Simulation summary

Pd2Pt3Ni2 (I4mm) was studied in PET-OMat-S (machine-learned potential), where its K0 equals 205 GPa. MgZn3Se4 (P-4m2) was studied in BLYP, where its K0 equals 56 GPa. Within SevenNet-l3i5 (machine-learned potential), Sc7Ni2Te2 (Imm2) is found to have a K0 of 69 GPa. Within MACE-MPA-0 (machine-learned potential), KTi2PbO6 (C2/c) is found to have a K0 of 59 GPa. NbRuCoAl (Pmmm) was studied in PET-OMat-S (machine-learned potential), where its K0 equals 198 GPa. CaLaCo4As4 (P4/mmm) was studied in DFT-PBEsol, where its K0 equals 106 GPa. Within PET-OMAD-S (machine-learned potential), Ca3PSb (Pmmn) is found to have a K0 of 43 GPa. Within r2SCAN+rVV10, AlB2-type TaB2 is found to have a K0 of 319 GPa. Measurements on it find a bulk modulus of 336.3 GPa (AlB2-type hexagonal, powder, equation of state from high-pressure X-ray diffraction). V2PdAu (P4/mmm) (in the unit cell of V2PdCu) was studied in HSEsol, where its K0 equals 356 GPa. Mg2PbS3 (P-3m1) was studied in MACE-MPA-0 (machine-learned potential), where its K0 equals 65 GPa. Within DFT-HSE06, W3Ag2Ni (P4/mmm) is found to have a K0 of 223 GPa. AuCd4 (I4/m) (in the unit cell of AuAg4) was studied in DFT-PBEsol, where its K0 equals 178 GPa.